First-principles data

KBa3Mn6Ga2As8 in P-3m1, j: 1.1, double counting: fixed, bands: r2scan, kelvin: 600; r2SCAN+DMFT at 600 K with J = 1.1 eV and a fixed double counting, paramagnetic, with an assumed rate for phonons; paramagnetic ρ_DMFT(600 K) 494 μΩ cm
BaGe2O5 in Cmce; Boltzmann equation in the hybrid HSE06; fractional contribution of the wave-like channel to κ_ph at T = 300 K (BTE, HSE06 force constants) 8.07 %; max/min LTC anisotropy at 300 K (DFT-HSE06 + BTE) 2.80; κ_L along the lowest-κ_L direction (HSE06, 300 K) 2.00 W/mK; mean relative phonon linewidth at 300 K (BTE, HSE06) 1.94 %; orientationally averaged κ_ph at T = 300 K from the BTE with HSE06 force constants 4.11 W/mK
LaSbS4 in Pc; r2SCAN; calculated Kane energy parameter of the lowest vertical band-to-band transition 0.20 eV
ordered K0.5Na0.5GaSb4 in Pmn2_1, temperature: 300; r2SCAN+rVV10; κ_L along c at 300 K (r2SCAN-BTE) 0.38 W/mK
Ca4MgS5 in Immm; r2SCAN; magnetization M 0.00 Bohr magnetons per atom
HgCdSnS4 in Imma; r2SCAN+rVV10; shear modulus 20 GPa; elastic modulus (E) 54 GPa
NiPtAl2Si2 in P-4m2; r2SCAN, for the best-conducting or the mean polarisation; lowest plasmon energy (best-conducting or mean polarization) 2.07 eV
Mg2Sc4Zr3N9 in Immm; r2SCAN; crystal density 5.06 g cm⁻³; signed distance to the hull of all other phases (positive above) 4 meV per atom; cohesive energy 6.35 eV/atom; DOS at E_F 0.09 per eV per atom
La2RhSi3 in P6/mmm; r2SCAN; magnetization M 0.00 Bohr magnetons per atom
Sb5Se8 in F-43m, (331) surface plane; r2SCAN+rVV10 (remark: perhaps lowered by a distortion); surface formation energy 0.23 J/m^2
Dy2O3 in R-3c, temperature: 300; r2SCAN; κ_L along c at 300 K (r2SCAN-BTE) 11.68 W/mK
MgMnGe in P4/nmm, double counting: fixed, bands: r2scan, kelvin: 600, wavelength: 5000; r2SCAN+DMFT at 600 K with a fixed double counting; PM-phase bandgap E_g in the DMFT calculation of optical spectra 0.0 eV; R(5000 nm) from DMFT 74 %; optical absorption coefficient α at λ = 5000 nm (DMFT) 16.9 per μm; ratio of DMFT to DFT optical spectral weight up to 0.5 eV 86 %; DMFT solar absorptance of a flat surface 50 %; visible light transmittance of a 10 nm metal film (DMFT) 28 %
MoS2 in P6_3/mmc, (0001) surface plane; r2SCAN+rVV10; ionization potential 5.71 eV [experiment: MoS2 (2H monolayer, P63/mmc): ionisation energy = 6.02 eV (monolayer, UPS)]
In2GaTe4 in R-3m; optB86b-vdW; magnetization M 0.00 Bohr magnetons per atom
CrO2 in Pbcn; r2SCAN+U; K_0 231 GPa [experiment: CrO2 (P42/mnm): bulk modulus = 235 GPa (powder, high-pressure X-ray diffraction)]
FeSeS in Pbca; r2SCAN+rVV10; signed distance to the hull of all other phases (positive above) 22 meV per atom; cohesive energy 4.00 eV/atom